Tellurium at the phosphorus position (TeP) in palladium phosphide Pd3P [Pnma] (1 out of 8) was studied in PBEsol, where its ΔE_sub equals 1.82 eV. intermetallic MgZr2TiBi2 (100) [Immm] (8.3 Å thick layer) was studied in PBEsol, where its vacuum work function equals 3.90 eV. Within PBE, W2Mo5 [C2/m] is found to have a lowest Γ-point phonon frequency excluding acoustic modes (imaginary reported as negative) of 143.1 cm-1. Within PBE, alpha-Sn (110) (H-terminated 4.6 Å slab) is found to have an IP of 4.87 eV. CrSiTe3 [R-3] was studied in rVV10, where its V/N equals 28.4 Å³/atom. A neutral vacant germanium site (VGe) (site 3 of 3) in ordered Sn0.5Si0.125Ge0.375 [Pm] (32-atom supercell, elemental reference states) was studied in LDA (remark: doubtful: it includes the strain energy of another functional's geometry), where its defect formation enthalpy ΔHf equals 1.90 eV. Within PBE, CrB-type TaB is found to have an electronic density of states near the Fermi level (within about 0.2 eV) of 0.213 states/eV per atom and a mean carrier speed at the Fermi energy of 6.273 10⁵ m/s. Within r2SCAN, the (110) surface of Si2CGe [Pmn21] (12.7 Å film) is found to have a CBM depth below vacuum of 4.43 eV. Within PBEsol, phosphorus at the carbon position (PC) in GeSiCSn [R3m] (1 out of 7) (remark: doubtful) is found to have an electronic density of states near the Fermi level (within about 0.4 eV) of 0.139 states/eV per atom. The (001) surface of rock-salt KCl [Fm-3m] (15.6 Å film) was studied in LDA, where its surface energy γ equals 0.20 J m-2. When it is measured, the surface energy is 0.11 J/m² (single crystal, (001) face, 298 K, in air, cleavage). Within PBEsol, the (0001) surface of ReRu3 [P63/mmc] (6.4 Å film) is found to have a surface energy γ of 3.05 J m-2. A neutral Ir-on-W antisite in IrWO5 [Amm2] (28-atom cell) was studied in PBEsol, where its electronic density of states near the Fermi level (within about 0.4 eV) equals 0.305 states/eV per atom. Within LDA (VWN), a sheet of 2H-MoTe2 (1 layer thick) is found to have an electron band mass of 0.57 m₀. Within SevenNet-l3i5 (machine-learned potential), a neutral vacant silicon site (VSi) in ZrSiO4 [F-43m] (24-atom supercell, elemental reference states) is found to have a defect formation enthalpy ΔHf of 13.87 eV. BN [P-6m2] was studied in HSE06@PBE, where its theoretical bandgap equals 5.65 eV. Measurements on BN (P-6m2) find an optical gap of 6.04 eV (deep-UV cryogenic micro-photoluminescence of the exciton). ScTaGa2As2 [F222] was studied in r²SCAN+rVV10, where its electronic density of states near the Fermi level (within about 0.4 eV) equals 0.389 states/eV per atom. Within revPBE+D3(BJ), SnGeSi (010) [Cm] (H-terminated 8.3 Å slab) is found to have a theoretical minimum direct band gap of 1.365 eV. Within vdW-DF-C09, the (010) surface of TiNbO4 [Cmmm] (13.6 Å film) is found to have an electronic density of states near the Fermi level (within about 0.2 eV) of 0.564 states/eV per atom. Within PBEsol, cubic InN is found to have a bulk modulus B of 135 GPa. As measured, InN (wurtzite, P63mc) has a bulk modulus of 125 GPa (X-ray diffraction). Within PBEsol, intermetallic MnFeNi [Pmmm] (remark: doubtful) is found to have a V/N of 10.4 Å³/atom. Within r2SCAN, selenium at the chlorine position (SeCl) in SrBiO2Cl [Cmcm] (25% Se doping) is found to have a M_tot per cell of 1 Bohr magnetons and a largest atomic spin magnetic moment of 0.429 Bohr magnetons. The (001) face of naquite (FeSi) (20.0 Å thick layer) was studied in PBE (remark: doubtful), where its vacuum work function equals 4.56 eV. Within PBE, a neutral oxygen interstitial defect (O_i) in tantalum nitride Ta2N [P-31m] (simulation box of 27 atoms) is found to have an electronic density of states near the Fermi level (within about 0.4 eV) of 0.419 states/eV per atom. Within r2SCAN, zirconium at the hafnium position (ZrHf) (site 2 of 2) in hafnium tungsten silicide Hf3WSi8 [Amm2] (1 out of 12) (remark: doubtful: the cells may differ in a second way, such as a distortion that only some of them made, so their differences needn't come from the stated change) is found to have an a of 7.187 Å, a unit-cell parameter b of 3.643 Å, a cell parameter along the c axis of 14.35 Å, a mean distance between the dopant and its 10 nearest neighbours of 2.766 Å and a change in cell volume per atom of 0.074 %.